{"formula": "Sc4RuInGa2", "sg": "R-3m", "case": "neutral In-on-Sc antisite (8-fold site), 32-atom cell", "xc": "GGA-PBEsol", "average DOS within approximately ±0.4 eV of the Fermi level [states/eV per atom]": 0.497}
{"formula": "Cu₂GeSTe₂(100)", "sg": "Imm2, orthorhombic", "case": "4.2 Å film", "xc": "PET-MAD-S 1.6 (machine-learned potential)", "γ_surf [J/m^2]": 0.28}
{"formula": "RhRuNbSc", "sg": "F4̄3m, cubic", "case": "neutral Ru vacancy, 32-atom cell", "xc": "HISS", "average DOS within approximately ±0.4 eV of the Fermi level [states/eV per atom]": 0.607}
{"formula": "La3Rh2CuIn3", "sg": "P-62m", "case": "(10-10) surface, 19.5 Å film", "xc": "HSE", "remark": "doubtful: it includes the strain energy of another functional's geometry", "γ_surf [J/m^2]": 1.02}
{"formula": "Co₆BSnPb", "sg": "F4̄3m, cubic", "xc": "GGA-PBEsol", "computed E_gap [eV]": 0.00}
{"formula": "δ-Ni₂Al₃", "xc": "TM", "average DOS within approximately ±0.4 eV of the Fermi level [states/eV per atom]": 0.294}
{"formula": "Pt₂SnSe₆", "case": "In substitutional on Sn in a sheet, 1 in 4", "xc": "vdW-DF-cx", "remark": "doubtful: it includes the strain energy of another functional's geometry", "substitution energy [eV]": 0.77}
{"formula": "VSb₂Se₄", "sg": "C2/m, monoclinic", "xc": "r²SCAN", "computed widest band gap in the vicinity of the Fermi level [eV]": 0.394, "computed energy gap between occupied and unoccupied states [eV]": 0.394}
{"formula": "beryllium oxide (BeO)", "sg": "F4̄3m, cubic", "case": "N substitutional on O, 1 in 27", "xc": "r2SCAN+D3(BJ)-ATM", "net spin magnetic moment per cell [Bohr magnetons]": 1, "maximum local spin moment [Bohr magnetons]": 0.484}
{"formula": "post-perovskite calcium iridate", "lab value": "a = 3.147, b = 9.859 Å (post-perovskite, Cmcm setting, diffraction, on the paper's own axes)", "xc": "r²SCAN", "a [Å]": 3.184, "b-axis lattice constant [Å]": 9.805, "lattice parameter c [Å]": 7.328, "calculated density [g/cc]": 8.138, "nearest-neighbor distance averaged over all atoms [Å]": 2.079, "average bond length from Ir to its 6 closest atoms [Å]": 2.028}
{"formula": "Al₄Ga₂N₃P₃", "sg": "P3m1, trigonal", "case": "Sn substitutional on P (next to 4 Ga), 1 in 12", "xc": "DFT-LDA", "remark": "doubtful: it includes the strain energy of another functional's geometry", "substitution energy [eV]": 2.32}
{"formula": "Sn₃PtSr₃", "sg": "P1̄, triclinic", "xc": "optB88-vdW", "average DOS within approximately ±0.4 eV of the Fermi level [states/eV per atom]": 0.442}
{"formula": "Cu₃AsS₂Se₂", "sg": "Fmm2, orthorhombic", "case": "P substitutional on As, 1 in 4", "xc": "r2SCAN+D3(BJ)", "substitution energy [eV]": -0.32}
{"formula": "GeSi₇C₇Sn", "sg": "Cm, monoclinic", "case": "neutral Sn-on-Si antisite (site 2 of 7), 48-atom cell", "xc": "r²SCAN", "average outward relaxation of the first-neighbor shell around the defect [Å]": 0.205, "maximum change in position of a host atom [Å]": 0.218}
{"formula": "Ga₂GeSe", "sg": "I4̄2d, tetragonal", "xc": "MACE-MPA-0 (machine-learned potential)", "enthalpy of formation [eV per atom]": -0.25}
{"formula": "InCu₂Ba", "sg": "R3̄m, rhombohedral", "xc": "GGA-PBEsol", "average DOS within approximately ±0.2 eV of the Fermi level [states/eV per atom]": 0.577, "mean carrier speed at the Fermi energy [10⁵ m/s]": 5.176, "Hill-averaged shear modulus GH [GPa]": 20.12, "aggregate Young's modulus Y (VRH) [GPa]": 53.19, "second-order elastic constant C11 [GPa]": 111.5, "second-order elastic constant C12 [GPa]": 55.31}
{"formula": "ReZnF₆(112̄0)", "sg": "R3̄, rhombohedral", "case": "7.8 Å film", "xc": "r²SCAN", "γ_surf [J/m^2]": 0.78}
{"formula": "PtNiCo₆Fe₆", "sg": "Amm2, orthorhombic", "xc": "r²SCAN", "average bond length from Pt to its 12 closest atoms [Å]": 2.583}
{"formula": "SnAu₃In(100)", "sg": "Pmmn, orthorhombic", "case": "5.5 Å film", "xc": "SevenNet-l3i5 (machine-learned potential)", "γ_surf [J/m^2]": 0.45}
{"formula": "ZnFeLa₂O₆", "sg": "R3̄, rhombohedral", "xc": "r2SCAN+rVV10", "maximum local spin moment [Bohr magnetons]": 3.440}
{"formula": "Ni2ZnAl2", "sg": "P-3m1", "case": "neutral Ni vacancy, 30-atom cell", "xc": "DFT-LDA", "average DOS within approximately ±0.4 eV of the Fermi level [states/eV per atom]": 0.420}
{"formula": "NiCoFe₃Mn(110)", "sg": "P4mm, tetragonal", "case": "3.5 Å film", "xc": "GGA-PBEsol", "remark": "doubtful: the run may have ended in a false, metastable or unconverged electronic or spin state", "average DOS within approximately ±0.2 eV of the Fermi level [states/eV per atom]": 1.158, "spin polarisation near the Fermi level [%]": -55.10}
{"formula": "Al₂InNP₂(100)", "sg": "I4̄m2, tetragonal", "case": "3.7 Å film", "xc": "r²SCAN", "E_vac − E_CBM [eV]": 3.60}
{"formula": "ilmenite-type ZnTiO3", "sg": "R-3", "lab value": "a = 5.078, c = 13.924 Å (single crystal, single-crystal X-ray diffraction)", "xc": "HSE", "a [Å]": 5.067, "lattice parameter c [Å]": 13.91}